DFT results

At the r2SCAN+rVV10 level, monoclinic LaAg(IO3)4 in Cc, No. 9 shows a static k value of 11.8.
At the DFT (r2SCAN) level, monoclinic Sr2ScVO6 in C2/m, No. 12 shows a static k value of 150.7.
At the r2SCAN+rVV10 level, α-germanium telluride in R3m, No. 160 shows a static k value of 82.5.
At the r2SCAN+rVV10 level, orthorhombic CsBi2ClF6 in Amm2, No. 38 shows a static k value of 54.0.
According to DFT (r2SCAN), Th2Si(P2O7)3 in P63/m has a static k value of 6.3.
According to DFT (r2SCAN), monoclinic Li3Y(BO3)2 in P21/c, No. 14 has a static k value of 9.8.
At the DFT (r2SCAN) level, BAsO3 in Cc shows a static k value of 5.2.
At the DFT (r2SCAN) level, monoclinic KSbO2 in C2/c, No. 15 shows a static k value of 10.0.
At the DFT (r2SCAN) level, Sc2(CN2)3 in C2/m shows a static k value of 11.0.
According to DFT (r2SCAN), trigonal NaCuTa2N4 in P-3m1, No. 164 has a static k value of 337.7.
According to DFT (r2SCAN), NaTcO4 in I-42m has a static k value of 5.6.
At the r2SCAN+rVV10 level, tetragonal RbCdVSe4 in I-4, No. 82 shows a static k value of 11.5.
At the r2SCAN+rVV10 level, monoclinic Na2PdF4 in P21/c, No. 14 shows a static k value of 4.3.
According to r2SCAN+rVV10, monoclinic Cs2I3Br in C2/m, No. 12 has a static k value of 8.2.
At the r2SCAN+rVV10 level, orthorhombic SnS2 (tin disulfide) in Pnnm, No. 58 shows a static k value of 67.8. In the lab, SnS2 (P-3m1) shows a static permittivity of 6.2 (along c).
According to DFT (r2SCAN), orthorhombic Ca2SnO4 (calcium orthostannate) in Pbam, No. 55 has a static k value of 11.7.